Measurements on LiZnAs (F-43m) at ambient pressure find a band gap of 1.51 eV. With HSE06, we obtain for half-Heusler LiZnAs (under an applied pressure of 6 GPa) a calculated electronic band gap of 1.5 eV.

Calculations on KRb2P (Fm-3m) with PBEsol yield a bulk elastic modulus of 15 GPa.

Calculations on Cs4BeBi2 (R-3m) with r2SCAN yield a harmonic mean of the directional hole effective masses of 1.367 m₀.

With PBEsol, we obtain for InGa3Sb3As (Pm) a bulk elastic modulus of 52 GPa.

With PBEsol, we obtain for SnSiGe4N8 (Pm) a bulk elastic modulus of 139 GPa.

Experimentally, Ga2Te5 (I4/m) has a smallest direct gap of 1.36 eV (film, optical absorption corrected for scattering). Calculations on Ga2Te5 (I4/m) (uniaxial [001] strain of -2.4%) with HSE06 yield a calculated electronic band gap of 1.7 eV.

Calculations on Hg7S3SeTe3 (R3m) with PET-OMat-S (machine-learned potential) yield a frequency of the lowest Γ-point optical mode (negative values denote imaginary frequencies) of 13.49 cm⁻¹.

Calculations on BaCuGe (P6_3/mmc) with PBEsol yield a frequency of the lowest Γ-point optical mode (negative values denote imaginary frequencies) of 58.19 cm⁻¹, a 300 K lattice-scattering resistivity in the basal plane of 26.13 μΩ cm, a ρ_ph(300 K) along c of 111.5 μΩ cm, an electron-phonon coupling strength λ of 0.529 and a conduction-electron mean free path at 300 K of 4.201 nm.

Experiment gives CsI (Pm-3m) at ambient pressure a volume of 47.62 Å³/atom (diffraction). Calculations on CsCl-type CsI (under an applied pressure of 2 GPa) with SCAN yield an average volume per atom of 43 Å³ per atom.

With HSE06, we obtain for Ba3Ag2Cd2As4 (P-3m1) a calculated direct band gap of 0.358 eV, a harmonic mean of the directional hole effective masses of 0.109 m₀, a Voigt–Reuss–Hill shear modulus of 31.52 GPa, a Young's modulus (Voigt–Reuss–Hill average) of 77.76 GPa, a stiffness matrix element C11 of 103.6 GPa and a stiffness matrix element C12 of 30.51 GPa.

Calculations on Ga6PAs4Sb (Pmm2) with GFN1-xTB (tight binding) yield a Voigt–Reuss–Hill shear modulus of 28.21 GPa, a Young's modulus (Voigt–Reuss–Hill average) of 72.91 GPa, a Poisson's ratio (Voigt–Reuss–Hill average) of 0.292, a Vickers hardness (empirical model) of 4.260 GPa, a longitudinal wave speed c_L in a polycrystal of 4.426 km/s and a shear sound speed (polycrystalline) of 2.398 km/s.

Calculations on Ge4TeSe7 (P3m1) with PBEsol yield a Voigt–Reuss–Hill shear modulus of 11.84 GPa, a Young's modulus (Voigt–Reuss–Hill average) of 31.29 GPa, a Γ-point frequency of the computational cell's topmost phonon branch of 254.9 cm⁻¹, a Poisson's ratio (Voigt–Reuss–Hill average) of 0.321, a longitudinal wave speed c_L in a polycrystal of 2.794 km/s and a shear sound speed (polycrystalline) of 1.433 km/s.